Computed values

* TiVMoCu [No. 216]: optB88-vdW volume 14.3 Å³/atom
* L12 CoPt3, shear strain of +2.4% between the [110] and [001] directions: TPSS net magnetization 0.72 Bohr magnetons per atom; vs experimental value: unstrained Co0.25Pt0.75 (Pm-3m): saturation moment per atom = 0.61 μB
* CsVCl6 [No. 216]: HSE06 hybrid DFT computed smallest direct gap 2.184 eV
* Mg4AuAl [No. 97]: SCAN volume 19.8 Å³/atom
* ordered In0.5Al0.5P0.5As0.5 [No. 160]: AM05 (remark: doubtful: it includes the strain energy of another functional's geometry) formation energy -0.31 eV/atom
* ordered Mg0.75Hg0.25O [No. 215]: r2SCAN meta-GGA volume 13.1 Å³/atom
* BaCrNiAs2 [I-4m2], +2.4% biaxial strain in the (100) plane: r2SCAN+rVV10 (remark: doubtful) electronic density of states near the Fermi level (within about 0.2 eV) 0.343 states/eV per atom, degree of spin polarisation around E_F 93.32 %, max. atomic spin moment m_s 2.895 Bohr magnetons, E_strain 10.23 meV atom⁻¹, mean in-plane normal stress in the tension-positive convention 3.168 GPa
* Sr2PdAuN [No. 123]: HSE12 (remark: without LO-TO splitting) highest optical phonon frequency at Γ 614 cm^-1
* HfW3S6Te2 [P3m1]: r2SCAN+D3(BJ) volume 20.5 Å³/atom
* CaLu2Ru [No. 123]: DFT (PBEsol) formation energy -0.23 eV/atom
* Pd2AuZn3 [No. 123]: DFT (PBEsol) (remark: without LO-TO splitting) highest optical phonon frequency at Γ 207 cm^-1
* SrMg3O4 [No. 65]: DFT-LDA volume 10.9 Å³/atom
* Sn3TiS2Se3 [No. 156]: r2SCAN+rVV10 (remark: without LO-TO splitting) highest optical phonon frequency at Γ 345 cm^-1
* ordered Hf1.5Ti0.5Rh [No. 99], under biaxial strain of -2.25% in the (001) plane, other dimensions fixed: PET-OMAD-S (machine-learned potential) (remark: without LO-TO splitting) highest optical phonon frequency at Γ 273 cm^-1
* Mg3Lu [No. 225]: HSE06 hybrid DFT volume 24.1 Å³/atom
* Be2Ge2P3As [C2]: DFT (PBEsol) (remark: doubtful) static ε_r 12.5
* Zn3STe2 [No. 44]: DFT (PBEsol) θ_D from elastic constants 254.8 K
* ordered Al0.5Ga0.5As0.25Sb0.75 [No. 25]: TASK hole conductivity effective mass (directional harmonic mean) 0.175 m_e
* cubic antiperovskite K3OI: HSE06 hybrid DFT computed smallest direct gap 2.252 eV
* SrCu2SiSe2Te2 [C2], on the lattice of BaCu2SiSe2Te2: HSE06 hybrid DFT computed bandgap energy 1.92 eV
* Ag2MgSiO4 [No. 12]: r2SCAN meta-GGA crystallographic density D_x 6.164 g/cm^3, average nearest-neighbour interatomic distance 1.898 Å, unit cell dimension a 12.24 Å, b 2.868 Å, cell length c 5.125 Å, lattice angle β of the conventional cell 96.10 degrees
* SrHOBr [P63mc], on the lattice of SrHOCl: DD-r2SCANH computed bandgap energy 7.89 eV
* HfPt3S8 [No. 164], biaxial ε_∥ = -3%, (0001) plane: rVV10 lowest optical phonon frequency at Γ (imaginary shown as negative) 20.67 cm^-1
* Ga5As3Sb2 [I-4m2]: DFT-LDA (remark: doubtful: it includes the strain energy of another functional's geometry) formation energy -0.21 eV/atom